Computed values

When Zr3Si5C8 (P-4) is calculated with HSE06@PBE, the theoretical energy gap is 1.16 eV.

We ran PBE0@PBE on ordered SnGe1.5Si0.5N4 (C2) (+1.2% equibiaxial strain in (001)) and found that its theoretical energy gap is 2.94 eV.

When ordered ZnS0.5Se0.5 (P3m1) (+1.6% equibiaxial strain in (0001)) is calculated with DFT-PBEsol, the theoretical energy gap is 1.43 eV.

When a sheet of Hf2N2FBr is calculated with HSE06@PBE, the theoretical energy gap is 3.72 eV.

When ordered In0.5Al0.5GaO3 (R3) (+3% strain along [1-100], no Poisson relaxation) is calculated with PBE0@PBE, the theoretical energy gap is 4.32 eV.

When a 2D sheet of ordered W0.5Mo0.5S2 is calculated with DFT-PBE, the theoretical energy gap is 1.72 eV.

When In2GeSiO7 (Cm) (-1% biaxial strain in the (001) plane) is calculated with DFT-PBEsol, the theoretical energy gap is 2.55 eV.

We ran DFT-PBE on L10 NiCu (-2.4% equibiaxial strain in (001)) and found that its theoretical energy gap is 0.00 eV.

We ran HSE06@PBE on ordered Cd0.25Mg0.25Zn0.5Te (Pmm2) and found that its theoretical energy gap is 1.87 eV.

When anatase-type ZrO2 (I41/amd) (-0.75% uniaxial strain along [001]) is calculated with DFT-PBEsol, the theoretical energy gap is 3.85 eV. When unstrained ZrO2 (P21/c) is measured, the band gap is 5.5 eV.

When Sc2GaAlN4 (Imm2) is calculated with DFT-r2SCAN, the theoretical energy gap is 1.17 eV.

We ran DFT-PBEsol on marcasite-type osmium diphosphide and found that its theoretical energy gap is 0.78 eV. Measurements on OsP2 (Pnnm) find an optical gap of 1.2 eV (at 300 K, by optical reflectance, on a polycrystal).

We ran PBE0@PBE on CaZnO2 (P-4m2) (+0.75% biaxial strain in the (001) plane) and found that its theoretical energy gap is 3.45 eV.

When In2Ga3AlN6 (P3m1) is calculated with DFT-r2SCAN, the theoretical energy gap is 0.81 eV.

When ordered Hf0.5Zr0.5ReSi (P-62m) is calculated with revTPSS, the theoretical energy gap is 0.00 eV.

When sodium niobate (R3m) (+4.5% shear deformation between [1-100] and [11-20]) is calculated with HSE06@PBE, the theoretical energy gap is 3.86 eV. Measurements on unstrained NaNbO3 (Pbcm) find a band gap of 3.4 eV (photoconductivity).

When ordered Mg2Sn0.5Si0.5O4 (P3m1) (under uniaxial strain of +1.5% in the [0001] direction) is calculated with HSE06@PBE, the theoretical energy gap is 4.64 eV.

We ran HSEsol on manganese(II) bromide (C2/m) (+4.5% shear deformation between [010] and [001]) and found that its theoretical energy gap is 4.30 eV. When MnBr2 (P-3m1) is measured, the band gap is 4.4 eV (film, 1 layer, 1.7 K, scanning tunnelling spectroscopy).

When ordered Mg0.5Zn0.5S (R-3m) (same cell size and shape as MgZnSe2) is calculated with DFT-r2SCAN, the theoretical energy gap is 1.51 eV.

When CdZn5S4Se2 (P3m1) (under uniaxial strain of +0.8% in the [1-100] direction) is calculated with HSE06@PBE, the theoretical energy gap is 2.24 eV.

When CoPt (Pmma) is calculated with rSCAN, the theoretical energy gap is 0.00 eV. Experiment gives CoPt (P4/mmm) a band gap of 0 eV (metallic, no gap).

When D019 Ti3Ga (P63/mmc) (+1.5% strain along [11-20], no Poisson relaxation) is calculated with HSEsol, the theoretical energy gap is 0.00 eV.

We ran DFT-HSE06 on a sheet of GeBi2SeTe3 and found that its theoretical energy gap is 0.45 eV.

When Au4In3Sn (Pmm2) (-3.6% strain along [001], no Poisson relaxation) is calculated with DFT-PBE, the theoretical energy gap is 0.00 eV.

When ordered Zr0.75Hf0.25O2 (Amm2) is calculated with HSE06@PBE, the theoretical energy gap is 6.16 eV.

When InB2N3 (Fmm2) is calculated with DFT (LDA), the theoretical energy gap is 1.96 eV.

When ordered Mg0.5Zn0.5S0.5Se0.5 (P3m1) is calculated with DFT-r2SCAN, the theoretical energy gap is 2.17 eV.

When Ga8P3NAs4 (R3m) is calculated with r2SCAN+D4, the theoretical energy gap is 0.00 eV.

We ran DFT-HSE06 on Sn4Ge2SeTe5 (P3m1) (+3% equibiaxial strain in (0001)) and found that its theoretical energy gap is 0.50 eV.

We ran DFT-PBEsol on In7NP3As3 (Imm2) (+1.5% equibiaxial strain in (001)) and found that its theoretical energy gap is 0.00 eV.

We ran r2SCAN+D3(BJ) on 4H-gallium selenide (+1% strain along [11-20], no Poisson relaxation) and found that its theoretical energy gap is 1.32 eV. Experimentally, GaSe (P63mc) has a band gap of 2.3 eV (film, 3 layers, 77 K, scanning tunnelling spectroscopy).

We ran PBE0@PBE on Ba2OBr2 (Ibam) (same cell size and shape as Ba2OI2) and found that its theoretical energy gap is 5.39 eV.